Computed values

When Rb3Na6SbAs2O12 (I222, No. 23) is calculated with r²SCAN, the E_form is -1.86 eV/atom.
When Tl2ZnF4 (I4/mmm) is calculated with r²SCAN, the calculated energy band gap is 3.97 eV.
We ran GGA-PBEsol on TaTiNb4Ge4 (P4/m, No. 83) (+2.25% biaxial strain in the (110) plane, other dimensions held) and found that its DOS within ~0.2 eV of EF is 0.581 states/eV per atom, its strain energy per atom is 20.53 meV/atom and its average in-plane stress (tensile positive) is 8.750 GPa.
We ran HSE on BaPd2S4 (P21/m) (-1.6% biaxial strain in the (001) plane) and found that its calculated energy band gap is 1.69 eV.
We ran GGA-PBEsol on Co9ZnGa2 (P4/mmm) (-3% biaxial strain in the (001) plane) (remark: doubtful) and found that its strain energy per atom is 10.11 meV/atom.
When NbRhCo4 (F-43m, No. 216) (spins parallel) is calculated with MS-PBEl, the cell volume per atom is 12.2 Å³ per atom.
We ran N12 on Sn3Pb3S2Te4 (Pm, No. 6) (-1% uniaxial strain along [100]) (remark: doubtful: the gap is so narrow that the bands may be crossed or inverted) and found that its calculated energy band gap is 0.10 eV.
We ran MACE-MPA-0 (machine-learned potential) on tetragonal calcium titanium trioxide (I4/mcm, No. 140) (-1.5% uniaxial strain along [110]) and found that its cell volume per atom is 11.4 Å³ per atom. In experiments on unstrained CaTiO3 (I4/mcm), the volume is 11.76 Å³/atom (298 K, diffraction).
We ran MVS on Cd2PtSn (Cmc2_1, No. 36) and found that its DOS within ~0.2 eV of EF is 0.327 states/eV per atom.
We ran r2SCAN+D3(BJ) on diarsenic trisulfide (As2S3) (P-1, No. 2) and found that its cell volume per atom is 24.6 Å³ per atom. Experiment gives As2S3 (P-1) a volume of 24.42 Å³/atom (diffraction).
When Sc3PO2 (C2/c, No. 15) is calculated with r²SCAN, the calculated density is 4.006 g cm⁻³, the ⟨dNN⟩ is 2.293 Å, the lattice parameter a is 5.828 Å, the unit-cell edge length b is 10.20 Å, the unit cell dimension c is 5.817 Å and the β angle of the conventional unit cell is 108.4 deg.
When NbMnC (P-62m, No. 189) is calculated with PET-OMat-S (machine-learned potential), the bulk modulus B0 is 292 GPa.
We ran GGA-PBEsol on Ba3ZrTi2O9 (Amm2) (-0.5% biaxial strain in the (001) plane) and found that its lattice parameter a is 4.042 Å, its unit-cell edge length b is 5.679 Å, its unit cell dimension c is 17.18 Å, its calculated density is 6.257 g cm⁻³, its ⟨dNN⟩ is 2.136 Å and its min. Ti–1NN distance is 1.918 Å.
We ran PET-OMat-S (machine-learned potential) on MnNiSn4 (P4/mmm, No. 123) (remark: not the ground state) and found that its E_form is 0.01 eV/atom.
When CeRuCr (Imma, No. 74) is calculated with PET-OMat-S (machine-learned potential) (remark: not the ground state), the Voigt–Reuss–Hill shear modulus is 18.77 GPa, the modulus of elasticity (Hill average) is 53.64 GPa, the isotropic Poisson ratio (VRH) is 0.429, the isotropic aggregate VP is 3.993 km s⁻¹, the vt (polycrystal) is 1.412 km s⁻¹ and the Debye characteristic temperature from elastic data is 184.9 K.
We ran PET-MAD-S 1.6 (machine-learned potential) on InSbF6 (C2/m) and found that its cell volume per atom is 17.5 Å³ per atom.
We ran HSE on PdIrSi2 (P4mm) and found that its E_form is -0.64 eV/atom.
We ran rev-vdW-DF2 on CsScTe2 (P6_3/mmc, No. 194) and found that its orientationally averaged effective hole mass (harmonic average) is 0.348 m0.
When SiGeC2 (P3m1) (at 8 GPa) is calculated with GGA-PBEsol, the calculated energy band gap is 1.57 eV.
When CBr4N2S3 (Pna2_1, No. 33) (at 1 GPa) is calculated with HSE06+D3(BJ), the electron band mass is 4.32 m0.
When VZn5Ag2 (I4/mmm, No. 139) (on the lattice of VAu5Ag2) is calculated with HSE, the net magnetization is 0.23 μ_B/atom.
When rutile tin(IV) oxide (+1.5% biaxial strain in the (100) plane) is calculated with GGA-PBEsol, the orientationally averaged effective hole mass (harmonic average) is 1.622 m0, the strain energy per atom is 4.360 meV/atom and the average in-plane stress (tensile positive) is 3.809 GPa.
When RuIr8 (I4/mmm, No. 139) (-3% uniaxial strain along [100]) is calculated with MACE-MPA-0 (machine-learned potential), the strain energy per atom is 27.84 meV/atom and the σ_uniaxial (tensile > 0) is -21.51 GPa.
We ran PET-OMAD-S (machine-learned potential) on Hf3Zr3PdSb2 (P-62m, No. 189) (+4.5% biaxial strain in the (0001) plane) and found that its cell volume per atom is 21.9 Å³ per atom.